Nb2WMoS8 in Pmm2, on the lattice of Nb2WMoSe8 | rev-vdW-DF2 | mean NN distance 2.455 Å | S-site bond length averaged over the 3 nearest neighbours 2.475 Å
CaMg2AsBi in P3m1 | PET-OMAD-S (machine-learned potential) | elastic stiffness constant C44 31.88 GPa
MgZn3Se4 in Cm | SevenNet-l3i5+D3(BJ) (machine-learned potential) | heat of formation -0.79 eV/atom
In8CdAu in C222 | PBEsol | electronic density of states near the Fermi level (within about 0.2 eV) 0.402 states/eV per atom
ordered Sn0.25Ge0.25Si0.5O2 in P3, under 8 GPa pressure | r²SCAN | dilatation ΔV/V -13.88 %
In3PAsSb in P3m1 | PET-MAD-S 1.6 (machine-learned potential) | K_0 53 GPa
Co9NbTa2 in P4/mmm, uniaxial strain ∥ [110]: +1.5% | LDA | mean atomic volume 11.4 Å3/atom
PbSi2N4 in I-42d | PBE | conduction-band effective mass 0.26 m₀
ordered In0.5Ga0.25Al0.25O in P-6m2 | MACE-MPA-0 (machine-learned potential) | heat of formation -1.86 eV/atom
MgCoAu in Amm2, at 10 GPa | PBEsol | density of states at the Fermi level 0.776 states/eV per atom | spin polarisation near the Fermi level -54.04 % | largest on-site spin moment 1.472 μB
wurtzite AlAs, +3% (0001) biaxial strain | PBE | calculated minimum direct energy gap 1.072 eV [observed: unstrained AlAs (zincblende, F-43m): smallest direct gap 2.95 eV (300 K)]
TiMg2SiO6 in Cm, in the Mg2SiGeO6 lattice | LDA | calculated band gap 3.46 eV
CdZn3S3Se in Cm, -0.8% biaxial strain in the (001) plane | PBE | conduction-band effective mass 0.14 m₀
NdCuO2 in I41/amd | HSE06 | magnetic moment 0.75 Bohr magnetons per atom
ordered Cd0.5Zn0.5S in P3m1, in the CdZnSe2 lattice | PBEsol | mean NN distance 2.479 Å | S-site bond length averaged over the 4 nearest neighbours 2.537 Å
ordered MgSe0.25Te0.75 in P3m1 | r2SCAN+rVV10 | calculated band gap 2.50 eV
NaCl-type HgTe | PBEsol | ρ 10.10 g/cm³ | mean NN distance 2.999 Å | a-axis lattice constant 5.998 Å | Hg-site bond length averaged over the 6 nearest neighbours 2.999 Å [observed: HgTe (coloradoite, F-43m): density 8.07 g/cm³ (natural mineral, specific gravity)]
Ni6PtCo in Pmm2 | PBEsol | heat of formation 0.00 eV/atom
ordered Ge0.25Si0.75C in P3m1 | PBE | a-axis lattice constant 3.132 Å | lattice parameter c 10.52 Å | ρ 3.807 g/cm³ | mean NN distance 1.838 Å | shortest Si–neighbor distance in the first coordination shell 1.881 Å | longest Si–neighbour distance in the first coordination sphere 1.925 Å
ordered In0.75Ga0.25Se in I-42m | PBE | mean atomic volume 28.0 Å3/atom
PbAs2Se2Te2 in R-3m, in the PbAs2S2Te2 lattice | HSE06 | calculated minimum direct energy gap 0.477 eV
ordered CdSe0.5Te0.5 in R3m | PBE | lowest q = 0 optical phonon frequency ν_opt (minus sign if imaginary) 31.95 cm⁻¹
GeHgTe2 in R-3m | PBEsol | heat of formation -0.08 eV/atom
HfSi2O6 in C222, under 12 GPa pressure | PBE | a-axis lattice constant 5.060 Å | lattice parameter b 9.148 Å | lattice parameter c 5.873 Å | ρ 4.039 g/cm³ | mean NN distance 1.629 Å | shortest Si–neighbor distance in the first coordination shell 1.583 Å
GeTiO3 in P4mm | PET-OMAD-S (machine-learned potential) | mean atomic volume 12.5 Å3/atom
ordered Sn0.2Ge0.4Si0.4 in R3m | GFN1-xTB (tight binding) | mean atomic volume 24.9 Å3/atom
ordered Ga0.5Al0.5P in P3m1 | r²SCAN | K_0 89 GPa
Nb2ZrPb3O9 in Cm | PBEsol | lowest q = 0 optical phonon frequency ν_opt (minus sign if imaginary) 16.41 cm⁻¹
GeZnSnO4 in Pmma | r²SCAN (remark: doubtful: it includes the strain energy of another functional's geometry) | heat of formation -1.41 eV/atom
Co2Hf3Si3 in Cmcm, +2% (001) biaxial strain | PBE | longest Si–neighbour distance in the first coordination sphere 3.092 Å | lattice strain perpendicular to the (001) planes -1.176 %
ordered In0.5Ga0.5N in P-4m2, [110], [001] shear strain component = +3.6% | GW (G0W0@PBE) | calculated minimum direct energy gap 0.854 eV [observed: In0.5Ga0.5N (alloy, wurtzite, P63mc): band gap 1.75 eV (film, 295 K, optical absorption)]
ordered CdS0.5Se0.25Te0.25 in Pmmm | SevenNet-0 (machine-learned potential) | mean atomic volume 23.8 Å3/atom